Calculated properties

C5H7N11O6 [P-1, No. 2] by rVV10 → frequency of the lowest Γ-point optical mode (negative values denote imaginary frequencies) 35.71 1/cm
Pb2FeNbO6 [Fm-3m] by PBEsol+DMFT (remark: not the ground state) → maximum PM-phase persistent d-shell moment 4.675 Bohr magnetons, max. instantaneous d moment 4.705 Bohr magnetons
ZrSiC2 [Pmm2, No. 25] by GGA-PBEsol → density of states within about 0.2 eV of the Fermi energy 0.403 states/eV per atom
L12-ordered PtFe3, biaxial ε∥ = +0.5%, (111) plane by r²SCAN (remark: doubtful) → ΔE vs. the undeformed cell -2.308 meV/atom
GaHf4GeB2 [P-6m2, No. 187] by GGA-PBEsol → volume 16.9 Å^3/atom
SnIn4Sb2Se [I-42m, No. 121] by vdW-DF-C09 → volume 34.4 Å^3/atom
Cu2SiSe3 [Cc, No. 9], biaxial ε∥ = +1.5%, (100) plane by GGA-PBEsol (remark: doubtful: the gap is so narrow that the bands may be inverted) → electron effective mass m* 0.05 m0
Ir3Fe3Pd [Cmcm], at 9 GPa by r²SCAN → density of states within about 0.4 eV of the Fermi energy 0.853 states/eV per atom, largest local spin magnetic moment μ_spin 3.071 Bohr magnetons
ZnCd2Mg3Te6 [P-4m2, No. 115] by GGA-PBEsol → volume 32.5 Å^3/atom
H8Co3P2O12 [P21/c, No. 14] by HSE (remark: without LO-TO splitting) → highest optical phonon frequency at Γ 3468 1/cm
GaMo2C [R-3m, No. 166] by HSE → E_form -0.04 eV/atom
V4CrSi3 [I4/mcm], on the lattice of Mo4CrSi3 by r²SCAN → average nearest-neighbor distance 2.487 Å, avg. NN distance at the V site (15 neighbors) 2.844 Å
NiSr2O2Br2 [I4/mmm, No. 139], FM by OFR2 → density of states within about 0.4 eV of the Fermi energy 0.297 states/eV per atom, spin polarization P close to the Fermi level -57.42 %, largest local spin magnetic moment μ_spin 0.911 Bohr magnetons
Al2In [P-3m1, No. 164], biaxial ε∥ = -3%, (0001) plane by rSCAN → density of states within about 0.2 eV of the Fermi energy 0.382 states/eV per atom, mean magnitude of the group velocity on the Fermi surface 13.47 10⁵ m/s
Hf2Zr3N4 [P-3m1] by rVV10 (remark: doubtful: it includes the strain energy of another functional's geometry) → E_form -1.61 eV/atom
VNb4 [I4/m, No. 87] by PET-OMat-S (machine-learned potential) (remark: without LO-TO splitting) → highest optical phonon frequency at Γ 201 1/cm
Ru3Zr3Ge2Si [P-62m, No. 189] by r2SCAN+rVV10 → E_form -0.95 eV/atom
V5Mn4Cu [P4/mmm] by HSE → density of states within about 0.2 eV of the Fermi energy 0.294 states/eV per atom
FeCo2PtN [P4/mmm], +1% biaxial strain in the (001) plane by GGA-PBEsol → magnetic moment 1.19 μB/atom
Hg3BeS4 [P-43m, No. 215], biaxial ε∥ = +1.2%, (001) plane by vdW-DF3-opt1 (remark: doubtful: the gap is so narrow that the bands may be inverted) → directionally averaged hole effective mass (harmonic mean) 0.885 m0
FeSc2SrO6 [R-3, No. 148] by HSE → a-axis lattice constant 5.620 Å, lattice parameter c 13.69 Å, volumetric mass density 4.382 g/cm^3, average nearest-neighbor distance 1.992 Å
PbNiBiF [P4/nmm], +1.5% uniaxial strain along [001] by LDA → computed VBM–CBM gap 0.00 eV
Lu2Si2O7 [C2/m] by HSE → a-axis lattice constant 6.774 Å, cell parameter along the b axis 8.892 Å, lattice parameter c 4.737 Å, volumetric mass density 6.167 g/cm^3, average nearest-neighbor distance 1.734 Å, β (conventional cell) 102.1 deg; vs experimental value: a = 6.762, b = 8.835, c = 4.711 Å (293 K, X-ray diffraction, on the paper's own axes), density = 6.23 g/cm³ (thortveitite type, monoclinic)
Zn3SSe2 [P3m1, No. 156] by TM → electron effective mass m* 0.14 m0
TiMg6O8 [Fm-3m, No. 225], ε_[001] = -1%, uniaxial by rigid-ion Morse (force field) (remark: without LO-TO splitting) → highest optical phonon frequency at Γ 783 1/cm
VCrPt6 [P4/mmm], +1.5% biaxial strain in the (001) plane by GGA-PBEsol (remark: doubtful) → ΔE vs. the undeformed cell 7.197 meV/atom
Na2ThSb2 [P-3m1] by PBEsol+SOC → computed VBM–CBM gap 0.66 eV
IrNi3Ge2Si2 [Pm], -1.2% uniaxial strain along [001] by GGA-PBEsol → computed VBM–CBM gap 0.00 eV
MgSc3C [Cmmm], on the lattice of MgSc3O by r²SCAN (remark: doubtful: the average over energy may be far from the value at the Fermi level itself, and can even change the other way) → density of states within about 0.2 eV of the Fermi energy 1.016 states/eV per atom
AgK2Cs3Sb2 [R-3m, No. 166] by GGA-PBEsol (remark: without LO-TO splitting) → highest optical phonon frequency at Γ 182 1/cm
Sn5Se7 [C2/m, No. 12] by HLE17 → computed VBM–CBM gap 0.00 eV
ZnCuCoTi [F-43m, No. 216] by GAM (remark: doubtful) → incompressibility 113 GPa